Relaxed structures from a DFT study of AlP (F-43m) with Si on 1.56% of the Al sites (3.8×10²⁰ cm⁻³); periodic array of neutral dopants, at the undoped r2SCAN lattice

They can include metastable forms, forms that only their symmetry keeps from distorting, and reference structures, such as a clean host or a free molecule. Many lattices were held, and may come from another functional.

A doped cell (63 Al, 64 P and 1 Si atoms), relaxed in r2SCAN on the undoped crystal's lattice:
128
Lattice="0 10.9567 10.9567 10.9567 0 10.9567 10.9567 10.9567 0" pbc="T T T"
Si 0 0 0
P 1.324 1.324 1.324
P 9.633 9.633 1.324
P 4.098 4.098 1.368
P 6.859 6.859 1.368
P 4.098 1.368 4.098
P 1.368 4.098 4.098
P 6.848 4.109 4.109
P 4.109 6.848 4.109
P 9.589 6.859 4.098
P 6.859 9.589 4.098
P 12.327 9.587 4.116
P 9.587 12.327 4.116
Al 5.478 5.478 5.478
Al 8.219 8.219 5.478
Al 10.957 10.957 5.488
Al 13.694 13.694 5.478
P 4.109 4.109 6.848
P 6.848 6.848 6.848
P 12.324 6.849 6.849
P 9.586 9.586 6.849
P 15.065 9.589 6.849
P 6.849 12.324 6.849
P 12.327 12.327 6.849
P 9.589 15.065 6.849
P 6.859 1.368 6.859
P 9.589 4.098 6.859
P 1.368 6.859 6.859
P 4.098 9.589 6.859
Al 8.219 5.478 8.219
Al 5.478 8.219 8.219
Al 10.957 8.219 8.219
Al 8.219 10.957 8.219
Al 13.694 10.956 8.219
Al 10.956 13.694 8.219
Al 16.435 13.694 8.219
Al 13.694 16.435 8.219
P 9.633 1.324 9.633
P 6.859 4.098 9.589
P 12.327 4.116 9.587
P 9.586 6.849 9.586
P 15.065 6.849 9.589
P 4.098 6.859 9.589
P 1.324 9.633 9.633
P 6.849 9.586 9.586
P 12.326 9.588 9.588
P 17.797 9.587 9.587
P 4.116 12.327 9.587
P 9.588 12.326 9.588
P 15.065 12.327 9.586
P 6.849 15.065 9.589
P 12.327 15.065 9.586
P 9.587 17.797 9.587
Al 10.957 5.488 10.957
Al 8.219 8.219 10.957
Al 13.694 8.219 10.956
Al 5.488 10.957 10.957
Al 10.957 10.957 10.957
Al 16.426 10.957 10.957
Al 8.219 13.694 10.956
Al 13.694 13.694 10.957
Al 19.175 13.696 10.984
Al 10.957 16.426 10.957
Al 16.435 16.435 10.959
Al 13.696 19.175 10.984
P 9.587 4.116 12.327
P 6.849 6.849 12.324
P 12.327 6.849 12.327
P 4.116 9.587 12.327
P 9.588 9.588 12.326
P 15.065 9.586 12.327
P 6.849 12.327 12.327
P 12.326 12.326 12.326
P 17.797 12.327 12.327
P 9.586 15.065 12.327
P 15.065 15.065 12.324
P 12.327 17.797 12.327
Al 13.694 5.478 13.694
Al 10.956 8.219 13.694
Al 16.435 8.219 13.694
Al 8.219 10.956 13.694
Al 13.694 10.957 13.694
Al 19.175 10.984 13.696
Al 5.478 13.694 13.694
Al 10.957 13.694 13.694
Al 16.43 13.701 13.701
Al 21.886 13.696 13.696
Al 8.219 16.435 13.694
Al 13.701 16.43 13.701
Al 19.169 16.44 13.701
Al 10.984 19.175 13.696
Al 16.44 19.169 13.701
Al 13.696 21.886 13.696
P 9.589 6.849 15.065
P 6.849 9.589 15.065
P 12.327 9.586 15.065
P 9.586 12.327 15.065
P 15.065 12.324 15.065
P 12.324 15.065 15.065
P 17.804 15.066 15.066
P 15.066 17.804 15.066
Al 13.694 8.219 16.435
Al 10.957 10.957 16.426
Al 16.435 10.959 16.435
Al 8.219 13.694 16.435
Al 13.701 13.701 16.43
Al 19.169 13.701 16.44
Al 10.959 16.435 16.435
Al 16.435 16.435 16.435
Al 21.911 16.435 16.435
Al 13.701 19.169 16.44
Al 19.169 19.169 16.43
Al 16.435 21.911 16.435
P 9.587 9.587 17.797
P 12.327 12.327 17.797
P 15.066 15.066 17.804
P 17.804 17.804 17.804
Al 13.696 10.984 19.175
Al 10.984 13.696 19.175
Al 16.44 13.701 19.169
Al 13.701 16.44 19.169
Al 19.169 16.43 19.169
Al 16.43 19.169 19.169
Al 21.886 19.175 19.175
Al 19.175 21.886 19.175
Al 13.696 13.696 21.886
Al 16.435 16.435 21.911
Al 19.175 19.175 21.886
